Computed values

Calculations on V2O2IBr3 in P1 with rVV10 yield a largest spin moment on one atom of 0.777 μB. Calculations on ZnMnSr2O2Se2 in Cm with WC yield a largest spin moment on one atom of 4.197 μB. With r²SCAN, we obtain for barium lanthanum iron oxide (Ba2LaFeO6) in Fm-3m (remark: not the ground state) a largest spin moment on one atom of 2.567 μB. With mBEEF, we obtain for sodium indium rhodium chloride (Na2InRhCl6) in R3 (at the lattice parameters of Na2LiRhCl6) a largest spin moment on one atom of 1.711 μB. Calculations on barium copper oxide (BaCu3O4) in Cmmm (ε_biax = +3% in the (010) plane, all other strains zero) with HSE (remark: doubtful) yield a largest spin moment on one atom of 0.650 μB. Calculations on VCaBr5Cl in P1 with HSE yield a largest spin moment on one atom of 1.055 μB. With optB88-vdW, we obtain for CaRuO4 in I41/a (-0.5% biaxial strain in the (001) plane) a largest spin moment on one atom of 0.966 μB. Calculations on NbMoSeTe3 in P3m1 with optB86b-vdW (remark: doubtful: a missing or small moment may come from starting with too little spin, or none) yield a largest spin moment on one atom of 0.027 μB. With r²SCAN, we obtain for barium nickel titanium oxide (BaNi2Ti2O7) in I4/mmm (remark: not the ground state) a largest spin moment on one atom of 1.670 μB. With WC, we obtain for SnZrFeLiO6 in R3 (remark: not the ground state) a largest spin moment on one atom of 3.790 μB. Calculations on intermetallic BaMn2Bi2 in I4/mmm with r²SCAN+rVV10 yield a largest spin moment on one atom of 4.355 μB. In experiments on BaMn2Bi2 (I4/mmm), the ordered moment is 3.83 μB (for Mn, at 4 K, by neutron diffraction, on a single crystal). With r²SCANh, we obtain for nickel oxide in R-3m (under uniaxial strain of -2% in the [1-100] direction) a largest spin moment on one atom of 1.670 μB, an energy relative to the unstrained cell of 3.033 meV/atom and a uniaxial stress, positive in tension of -5.345 GPa. Measurements on unstrained NiO (R-3m) find an ordered moment of 1.94 μB (for Ni, 2 K, neutron powder diffraction).